When Zr2Hf2CN3 (P-3m1, #164) is calculated with PBEsol, the bulk modulus is 260 GPa.
When tetragonal Ni3Ta (-2.4% biaxial strain in the (001) plane) is calculated with r2SCAN, the DOS within ~0.2 eV of E_F is 0.369 states/eV per atom, the mean Fermi speed is 4.519 10⁵ m/s, the energy difference ΔE with respect to the unstrained lattice is 17.63 meV/atom and the mean in-plane normal stress in the tension-positive convention is -10.06 GPa.
We ran PBEsol on CuAg2SbTe4 (I-42m, #121) (+2% uniaxial strain along [100], other dimensions held) and found that its minimum optical phonon frequency ω_min at the Γ point (imaginary modes negative) is 39.68 cm^-1.
We ran r2SCAN on Si2S3O (C2) and found that its average nearest-neighbor distance around S (CN = 2) is 2.127 Å and its average nearest-neighbor distance around O (CN = 2) is 1.641 Å.
We ran r2SCAN on Nb2Sn (Cmmm) (on the lattice of Hf2Sn) and found that its DOS within ~0.2 eV of E_F is 0.627 states/eV per atom.
We ran M06-SX on Ba2MgCu (R3m) and found that its calculated band gap E_g is 0.00 eV.
When ordered Ba0.5Ca1.5Zn (P4mm, #99) is calculated with BLYP, the minimum optical phonon frequency ω_min at the Γ point (imaginary modes negative) is 47.29 cm^-1.
When Y2MgSiO6 (I4/m, #87) (on the lattice of MgLa2SiO6) is calculated with HSE06, the calculated band gap E_g is 5.13 eV.
We ran DD-RSH-CAM on ordered Ga0.25Sc0.75N (R-3m, #166) and found that its calculated band gap E_g is 1.73 eV.
When Sn5C3Si2 (Cm, #8) is calculated with PET-MAD-S 1.6 (machine-learned potential), the heat of formation is 0.64 eV per atom.
When MoWTaHf (Pm, #6) is calculated with PBEsol, the heat of formation is 0.03 eV per atom.
We ran r²SCAN+D3(BJ) on bismuthinite (bismuth sulphide) (Pnma, #62) (-0.8% uniaxial strain along [001]) (remark: without LO-TO splitting) and found that its maximum zone-center phonon frequency (no LO-TO splitting) is 306 cm^-1.
When PdSrGe3 (I4mm, #107) is calculated with PET-OMat-S (machine-learned potential), the heat of formation is -0.55 eV per atom.
When VMnInCl6 (P312, #149) is calculated with r2SCAN, the DOS within ~0.2 eV of E_F is 0.384 states/eV per atom, the spin polarisation near the Fermi level is 97.19 % and the largest local spin magnetic moment μ_spin is 4.508 μB.
When Pb4CdTeSe4 (I4/m) is calculated with HSE06, the calculated band gap E_g is 0.89 eV.
We ran PET-OMAD-S (machine-learned potential) on zinc monosulfide (R3m, #160) (+3% biaxial strain in the (0001) plane) and found that its cell volume per atom is 20.0 A^3/atom. In experiments on unstrained ZnS (10-layer polytype, P63mc), the volume is 19.76 Å³/atom (diffraction).